Simulation summary

| Compound | Symmetry | Case | Theory | Remark | Result | experimental value |
|---|---|---|---|---|---|---|
| As6Ga2In5P | R3m | +1.5% biaxial strain in the (0001) plane | PBEsol | - | strain perpendicular to the (0001) plane -0.847 % | - |
| NaSSeTa | P-6m2 | - | LDA | - | lowest zone-centre optic mode frequency (negative when imaginary) 39.19 1/cm | - |
| AgOSY | Pmm2 | - | SevenNet-0+D3(BJ) (machine-learned potential) | - | lowest zone-centre optic mode frequency (negative when imaginary) 77.27 1/cm | - |
| Ni2PdPtSi4 | Pm | +1.2% biaxial strain in the (001) plane | PBE | - | calculated band gap 0.0 eV | - |
| GeSi5 | P-6m2 | - | r2SCAN | - | unit-cell parameter a 3.854 Å; c 19.12 Å; ρ_calc 2.878 g/cm^3; mean nearest-neighbour (NN) spacing 2.364 Å | - |
| NiPdPt2 | Pmmm | - | LDA | - | density of electronic states g(E) within roughly 0.2 eV on either side of the Fermi level 1.834 states/eV per atom; average Fermi velocity 2.678 10⁵ m/s; spin polarization ratio near the Fermi energy -6.73 %; maximum local spin moment 0.148 Bohr magnetons | - |
| GePb2 | Fm-3m | - | LDA | - | bulk elastic modulus 49 GPa | - |
| ordered W0.5Mo0.5Si2 | C2/m | -1.5% uniaxial strain along [001] | PBEsol | - | unit-cell parameter a 8.447 Å; lattice constant b 3.211 Å; c 6.300 Å; ρ_calc 8.214 g/cm^3; mean nearest-neighbour (NN) spacing 2.593 Å; d_min(Mo–first shell) 2.593 Å | - |
| SSe2Sn6Te3 | C2/m | - | PET-OMat-S (machine-learned potential) | - | bulk elastic modulus 45 GPa | - |
| AsMg2RbSe | I-4m2 | - | PBEsol | - | lowest zone-centre optic mode frequency (negative when imaginary) 31.71 1/cm | - |
| CdH3Zr | Cmcm | - | PW91 | doubtful: it includes the strain energy of another functional's geometry | ΔH_f -0.1 eV/atom | - |
| ordered Al0.5In0.5N | Cm | - | PBEsol | - | directional harmonic mean hole mass ⟨1/m_h*⟩⁻¹ 0.384 m_e | - |
| ordered Zn0.5Cd0.5Te | P-4m2 | - | r2SCAN | - | calculated band gap 1.4 eV | - |
| Al2NP | P3m1 | - | PET-OMat-S (machine-learned potential) | - | bulk elastic modulus 114 GPa | - |
| AuLi2Sn | F-43m | - | PET-OMat-S (machine-learned potential) | - | average volume per atom 17 Å³ per atom | volume = 16.68 Å³/atom (diffraction) |
| rock-salt tin selenide | Fm-3m | +0.75% biaxial strain in the (001) plane | rev-vdW-DF2 | - | average volume per atom 28 Å³ per atom | unstrained SnSe (Fm-3m): volume = 27.27 Å³/atom (diffraction) |
| InBNSb | P3m1 | +2.4% biaxial strain in the (0001) plane | r2SCAN | - | density of electronic states g(E) within roughly 0.2 eV on either side of the Fermi level 0.120 states/eV per atom; E_strain 13.41 meV/atom; average in-plane stress (tensile positive) 4.992 GPa | - |
| Zn4SSe3 | P4/mmm | - | r2SCAN | - | density of electronic states g(E) within roughly 0.2 eV on either side of the Fermi level 0.228 states/eV per atom | - |
| lithium arsenide | P6/mmm | - | PBEsol | without LO-TO splitting | highest phonon wavenumber at q = 0 (without LO–TO splitting) 505 1/cm | - |
| lanthanum aluminate | P2_1/m | - | PBEsol | - | electron effective mass 0.55 m_e | - |
| AlInO3 | I4/mcm | - | SCAN | - | electron effective mass 0.25 m_e | - |
| ordered Cd0.5Hg0.5Br2 | C2/m | - | PBEsol0 | - | calculated direct band gap 3.532 eV | - |
| K8SeO3 | Pm-3m | - | PBE | - | total (electronic + ionic) dielectric constant 12 | - |
| RuWO5 | Amm2 | +2.25% biaxial strain in the (010) plane | r2SCAN | - | density of electronic states g(E) within roughly 0.2 eV on either side of the Fermi level 0.298 states/eV per atom; average in-plane stress (tensile positive) 11.05 GPa | - |